First-principles data

tetragonal FePtCo₆ in P4/mmm, #123 was studied in BLYP, where its mean density of states in a window of roughly ±0.2 eV centred on EF equals 1.165 states/eV per atom, its spin polarisation near the Fermi level equals -62.24 % and its highest spin moment of any atom equals 2.546 Bohr magnetons.

orthorhombic ZrNiAs in Pnma, #62 was studied in GGA-PBE, where its highest spin moment of any atom equals 0.000 Bohr magnetons.

Within r²SCAN, tetragonal TlLiOS in P4/nmm, #129 is found to have a calculated Eg of 0.00 eV.

Within GGA-PBE, orthorhombic SrZrGaSb in Amm2, #38 (ε_[100] = -1%, uniaxial) is found to have a longest Zr–neighbour distance in the first coordination sphere of 2.967 angstrom and a ⟨ε⊥⟩ of 0.576 %.

Within HSE06@PBE, orthorhombic KBSi₂O₆ in P2₁2₁2₁, #19 is found to have a calculated Eg of 7.38 eV.

Within RPBE+D3, a sheet of NaBiCl4 is found to have an IP of 7.40 eV.

When SiO2 (C2/c) is measured, the volume is 12.67 Å³/atom (298 K, diffraction). Within GGA-PBE, moganite (SiO₂) in C2/c, #15 is found to have a mean atomic volume of 13.7 Å³/atom.

In experiments on PbTiO3 (P4mm), the volume is 12.66 Å³/atom (90 K, diffraction). PbTiO3 in R32 was studied in revPBE, where its mean atomic volume equals 14.3 Å³/atom.

antiperovskite Ni₃ZnN was studied in MACE-MPA-0 (machine-learned potential), where its mean atomic volume equals 10.7 Å³/atom.

hexagonal Ti₅Ga₄ in P6₃/mcm, #193 (ε_[0001] = +1%, uniaxial) was studied in optB88-vdW, where its mean density of states in a window of roughly ±0.4 eV centred on EF equals 1.101 states/eV per atom.

Within PET-OMat-S (machine-learned potential), Ag6NAs in P-6m2 is found to have an E_f of 0.53 eV per atom.

orthorhombic InI in Cmcm, #63 (ε_[010] = +0.8%, uniaxial) was studied in r²SCAN+D3(BJ), where its directionally averaged hole effective mass (harmonic mean) equals 0.277 mₑ.

Within r²SCAN, cubic PbGe in F4̄3m, #216 is found to have a mean density of states in a window of roughly ±0.2 eV centred on EF of 0.142 states/eV per atom and an energy per atom referenced to the I4̄m2 structure of -113.2 meV per atom.

Within GGA-PBE, tetragonal LuSi₂NbO₈ in I4̄m2, #119 is found to have a Debye temperature ΘD from the average sound velocity of 610.6 K.

Experiment gives unstrained RbO4Cl (F-43m) a volume of 18.65 Å³/atom (diffraction). Within PET-OMAD-S (machine-learned potential), cubic RbO₄Cl in F4̄3m, #216 (ε_biax = +2.4% in the (001) plane) is found to have a mean atomic volume of 19.1 Å³/atom.

orthorhombic InGaPBi in Pmm2, #25 was studied in MACE-MPA-0 (machine-learned potential) (remark: doubtful: it relaxed to a cell whose proportions differ from the given one's by over 8%), where its B0 equals 47 GPa.